DFT results

formula & space group & system & experiment & theory & result \\
\hline
tetragonal Ge1 Si1 V1 & P4mm, no. 99 & - & - & DFT-PBEsol & density 6.271 g/cm³; mean distance to the nearest neighbour 2.572 Å; lattice constant a 3.173 Å; lattice constant c 15.96 Å; mean distance from the V site to its 10 nearest neighbours 2.611 Å \\
cubic perovskite rubidium germanium triiodide & - & - & a = 5.994 Å (diffraction) & DFT (r2SCAN) & density 4.294 g/cm³; mean distance to the nearest neighbour 3.210 Å; lattice constant a 5.928 Å; mean distance from the Rb site to its 12 nearest neighbours 4.192 Å \\
tetragonal F2 Ga1 H1 & P4/mmm, no. 123 & - & - & DFT-PBE & density 3.539 g/cm³; mean distance to the nearest neighbour 1.814 Å; lattice constant a 3.895 Å; lattice constant c 3.363 Å; mean distance from the Ga site to its 6 nearest neighbours 1.859 Å \\
c-boron nitride & - & - & density 3.48 g/cm³ (cubic, theoretical full density), a = 3.615 Å (zinc blende, high-pressure form) & DFT-PBE & density 3.459 g/cm³; mean distance to the nearest neighbour 1.570 Å; lattice constant a 3.626 Å; mean distance from the B site to its 4 nearest neighbours 1.570 Å \\
Pd2InGe & Pmn21 & - & - & DFT (r2SCAN) & density 9.447 g/cm³; mean distance to the nearest neighbour 2.584 Å; lattice constant a 3.473 Å; lattice constant b 6.385 Å; lattice constant c 6.347 Å; mean distance from the Ge site to its 6 nearest neighbours 2.550 Å \\
orthorhombic Cu1 Gd1 O4 Y1 & Cmcm, no. 63 & - & - & DFT-PBEsol & density 7.216 g/cm³; mean distance to the nearest neighbour 2.099 Å; lattice constant a 5.428 Å; lattice constant b 11.68 Å; lattice constant c 5.428 Å; mean distance from the Y site to its 8 nearest neighbours 2.420 Å \\
YLaAl2O6 & P-3m1 & - & - & DFT-PBE & density 4.871 g/cm³; mean distance to the nearest neighbour 1.959 Å; lattice constant a 3.611 Å; lattice constant c 11.40 Å; mean distance from the La site to its 6 nearest neighbours 2.380 Å \\
tetragonal GST-124 & I$\bar{4}$m2, no. 119 & - & GeSb2Te4 (stable, layered, R-3m): density 6.467 g/cm³ (calculated from lattice parameters) & rev-vdW-DF2 & density 6.167 g/cm³; mean distance to the nearest neighbour 3.005 Å; lattice constant a 6.087 Å; lattice constant c 12.01 Å; shortest distance from Ge to another atom 2.953 Å \\
β-quartz silicon dioxide & - & - & density 2.53 g/cm³ (β-quartz, high-temperature phase), a = 5.01, c = 5.47 Å (β-quartz, high-temperature phase) & DFT-PBEsol & density 2.372 g/cm³; mean distance to the nearest neighbour 1.625 Å; lattice constant a 5.107 Å; lattice constant c 5.588 Å; shortest distance from Si to another atom 1.625 Å \\
hexagonal Re1 Se2 Te2 W1 & P$\bar{6}$m2, no. 187 & - & - & rev-vdW-DF2 & density 9.336 g/cm³; mean distance to the nearest neighbour 2.631 Å; lattice constant a 3.482 Å; lattice constant c 13.27 Å; mean distance from the Re site to its 6 nearest neighbours 2.534 Å \\
rock-salt titanium mononitride & - & -1.5% isotropic strain within the (001) plane & unstrained TiN (Fm-3m): density 5.43 g/cm³ (theoretical (fully dense) value) & DFT (LDA) & density 5.777 g/cm³; mean distance to the nearest neighbour 2.057 Å; shortest distance from N to its first shell of neighbours 2.057 Å; longest distance from N to its first shell of neighbours 2.101 Å; strain normal to the (001) plane 0.605 % \\
orthorhombic Al1 Ga2 P3 & Imm2, no. 44 & - & - & DFT-PBEsol & density 3.549 g/cm³; mean distance to the nearest neighbour 2.357 Å; lattice constant a 3.856 Å; lattice constant b 11.56 Å; lattice constant c 5.445 Å; mean distance from the P site to its 4 nearest neighbours 2.359 Å \\
Cd4S2SeTe & P3m1 & P3m1 order with 10% unlike pairs & - & DFT-PBEsol & density 5.419 g/cm³; mean distance to the nearest neighbour 2.586 Å; lattice constant a 4.269 Å; lattice constant c 27.98 Å \\
TaCrCN & P3m1 & - & - & DFT-PBEsol & density 11.21 g/cm³; mean distance to the nearest neighbour 2.089 Å; lattice constant a 2.845 Å; lattice constant c 5.471 Å; mean distance from the Cr site to its 6 nearest neighbours 2.067 Å \\
rhombohedral Bi1 In3 O6 & R3, no. 146 & - & - & DFT-PBE & density 7.684 g/cm³; mean distance to the nearest neighbour 2.181 Å; lattice constant a 5.703 Å; lattice constant c 14.95 Å; mean distance from the In site to its 6 nearest neighbours 2.227 Å \\
cubic Rh1 Ru3 & Pm$\bar{3}$m, no. 221 & +2% isotropic strain within the (110) plane & - & DFT-PBEsol & density 12.23 g/cm³; mean distance to the nearest neighbour 2.638 Å; shortest distance from Ru to its first shell of neighbours 2.638 Å; longest distance from Ru to its first shell of neighbours 2.718 Å; strain normal to the (110) plane -1.009 % \\